Calculated properties

formula  symmetry  case  measured  functional  remark  static permittivity
CsAg2RhF6  R-3  -0.8% uniaxial strain along [11-20]  -  r2SCAN  -  6.4
trigonal RbLiSnCl6  P312  -  -  r2SCAN+D3(BJ)  -  5.5
monoclinic LuAlNb2O8  Cm  -  -  r2SCAN  -  17.3
cubic Li6PO5I  F-43m  -  -  PBEsol  -  7.9
zinc-blende ZnTe  -  +1.6% axial strain in the [111] direction  unstrained ZnTe (cubic, F-43m): static permittivity 10.4 (300 K)  PBEsol  doubtful  11.7
orthorhombic Al5P2As2Sb  Imm2  -  -  PBEsol  doubtful  11.8
monoclinic SiO2  P21/c  -1.6% (001) biaxial strain  unstrained SiO2 (amorphous, fused quartz): static permittivity 3.9 (at 1 MHz)  r2SCAN  -  4.0
baddeleyite-type NbNO  P21/c  +1.5% biaxial strain in the (010) plane  -  PBEsol  -  31.2
tetragonal Li2O  P42/mnm  -3.6% (110) biaxial strain  unstrained Li2O (Fm-3m): static permittivity 6 (at 7-15 GHz, before irradiation, microwave cavity perturbation)  r2SCAN  -  6.9
4H-ZnS  -  -1% axial strain in the [11-20] direction  unstrained ZnS (F-43m): static permittivity 8.9 (300 K, oscillator fit to infrared reflectivity)  PBEsol  -  8.9
orthorhombic BeCdZn2S4  Amm2  -  -  r2SCAN  -  8.8
triclinic NaGe2H3O5  P1  -  -  PBEsol  -  12.6
rhombohedral LiLuC2O6  R-3  +1.6% axial strain in the [0001] direction  -  r2SCAN  -  11.1
tetragonal KHI2  I4/mcm  -  -  r2SCAN+D4  -  9.4
tetragonal Cd4SnSiO8  I-4  -  -  r2SCAN+D3(BJ)-ATM  -  16.2
LaTaO4  Cmc21  -3.6% biaxial strain in the (010) plane  unstrained LaTaO4 (monoclinic P21/c): static permittivity 21.2 (ceramic, 300 K, infrared reflectivity fit)  PBEsol  -  48.8